First-principles data

Cu$_{5}$Cl$_{4}$Br (I4/mmm) by r2SCAN meta-GGA -> orientationally averaged effective hole mass (harmonic average) 0.859 m₀
anatase TiO$_{2}$, (001) biaxial strain, ε = +2.4% by GW (G0W0 from PBE) -> calculated direct gap E$_{g}$,dir 3.697 eV [experimental value: unstrained TiO2 (anatase, I41/amd): smallest direct gap 3.98 eV (experiment quoted from earlier work)]
Ta$_{2}$VMoP$_{4}$ (Pm), +2% strain applied along the [010] axis by DFT (PBE) -> DOS within ~0.2 eV of E$_{F}$ 0.410 states/eV per atom, elastic strain energy 3.513 meV per atom, uniaxial stress (tension positive) 3.593 GPa
MgTe (P6$_{3}$/mmc), P = 8 GPa by PBE+D3(BJ) -> calculated band gap 0.71 eV [experimental value: MgTe (phase not stated) at ambient pressure: band gap 3.49 eV]
PtMn (P4/mmm), +4.5% shear strain between [100] and [001] by PET-OMat-S (machine-learned potential) -> elastic strain energy 8.527 meV per atom, shear stress component 4.036 GPa
Sn$_{3}$PbGe$_{4}$Si$_{4}$ (Cm), +1% [010] uniaxial strain, lateral dimensions fixed by r2SCAN meta-GGA (remark: doubtful: the gap is so narrow that the bands may be crossed or inverted) -> calculated band gap 0.06 eV
Fe$_{2}$CoPt (Pmmm) by EAM (force field) -> lowest zone-centre optic mode frequency (negative when imaginary) 86.83 cm-1
NbSSe, 2D slab, +1.5% in-plane uniaxial strain perpendicular to the shortest lattice vector, other dimensions fixed by DFT (PBE) -> mean NN distance 2.529 Å, vertical height h between the lowest and highest atoms 3.215 Å, shortest bond length from Nb to its first coordination sphere 2.480 Å, d$_{max}$ from Nb to its first coordination shell 2.637 Å
RuNiAl$_{2}$ (P4/mmm), -1% strain applied along the [100] axis by WC -> atomic volume 12.6 Å³/atom
ZnSiAs$_{2}$ (P4/mmm) by DFT (PBEsol) -> atomic volume 16.8 Å³/atom
Pb$_{2}$HfTiO$_{6}$ (Imm2) by HSE06 hybrid DFT -> calculated band gap 3.87 eV
4H-ZnS (P6$_{3}$mc), P63mc symmetry prior to optimization by r2SCAN meta-GGA -> calculated band gap 2.74 eV [experimental value: band gap 3.85 eV (4H)]
Cd$_{2}$SSe (Pmn2$_{1}$), +1.2% [100]/[010] shear strain by PBE0 -> calculated band gap 2.42 eV
In$_{2}$TaNbO$_{8}$ (I$\bar{4}$m2) by DFT-LDA -> conduction-band effective mass 0.67 m₀
Pb$_{5}$SSe$_{2}$Te$_{2}$ (Imm2) by PET-MAD-S 1.6 (machine-learned potential) -> lowest zone-centre optic mode frequency (negative when imaginary) -77.49 cm-1
SbNb$_{2}$AsO$_{10}$ (Pm), (001) biaxial strain, ε = +1.2% by PET-OMAD-S (machine-learned potential) -> elastic strain energy 3.020 meV per atom, average of the two in-plane principal stresses (tension taken as positive) 3.254 GPa
LaErPAs (R3m), +1% strain applied along the [0001] axis by DFT (PBE) -> magnetization M 0.71 Bohr magnetons per atom
GaAlPSb (R3m) by PBE+D2 (remark: doubtful) -> conduction-band effective mass 0.30 m₀
Sr2NbTiO6 (P4/mmm), at 16 GPa by DFT (PBEsol) -> cell parameter a 3.865 Å, lattice constant c 7.723 Å, mass density 5.932 g/cm3, mean NN distance 2.069 Å, shortest bond length from O to its first coordination sphere 1.908 Å, d$_{max}$ from O to its first coordination shell 1.954 Å
HgZnCl$_{4}$, 2D slab, uniaxial strain of +1.5% in the sheet plane, transverse to the shortest primitive vector by HSE06@PBE -> valence band maximum below the vacuum level 8.48 eV
Pb$_{2}$HfZrO$_{6}$ (P4/mmm) by DFT (PBE) (remark: doubtful: it includes the strain energy of another functional's geometry) -> E$_{form}$ -2.52 eV atom⁻¹
Cu$_{2}$CoVF$_{7}$ (Imma) by r2SCAN meta-GGA -> largest on-site spin moment 2.770 Bohr magnetons
CdIn$_{2}$GeO$_{6}$ (P$\bar{6}$m2) by MACE-MPA-0 (machine-learned potential) (remark: without LO-TO splitting) -> top zone-centre optical mode 724 cm-1
Sc$_{3}$GaN$_{4}$ (R$\bar{3}$m) by r2SCAN meta-GGA -> calculated direct gap E$_{g}$,dir 1.952 eV
Sb$_{2}$WSe$_{6}$ (Aea2) by DFT (PBEsol) -> mass density 6.311 g/cm3, mean NN distance 2.484 Å, cell parameter a 7.257 Å, length of lattice vector b 18.93 Å, lattice constant c 6.905 Å, first-shell ⟨d⟩ at the Se site 2.629 Å
Ta$_{4}$NiAl$_{11}$ (C222), (001) biaxial strain, ε = +2% by DFT (PBE) -> DOS within ~0.4 eV of E$_{F}$ 0.377 states/eV per atom
GeBi$_{4}$Te$_{7}$ (P$\bar{3}$m1), P = 4 GPa by GFN1-xTB (tight binding) (remark: without LO-TO splitting) -> top zone-centre optical mode 203 cm-1
cubic BaZrO$_{3}$ (Pm$\bar{3}$m), starting from the Amm2 structure by rigid-ion Morse (force field) -> atomic volume 14.8 Å³/atom [experimental value: volume 14.73 Å³/atom (diffraction)]
PtNi$_{2}$ (I4/mmm) by DFT (PBEsol) -> DOS within ~0.2 eV of E$_{F}$ 1.575 states/eV per atom, electron spin polarization in an energy window around E$_{F}$ -66.60 %, largest on-site spin moment 0.705 Bohr magnetons
Hf3ZrO8 (P-4m2), -0.75% biaxial strain in the (100) plane by DFT (PBEsol) (remark: doubtful) -> orientationally averaged effective hole mass (harmonic average) 1.892 m₀
Li2BiPF12 (P-1) by DFT (PBE) -> atomic volume 13.4 Å³/atom
ScInN$_{2}$ (P4/mmm) by r2SCAN meta-GGA -> conduction-band effective mass 0.13 m₀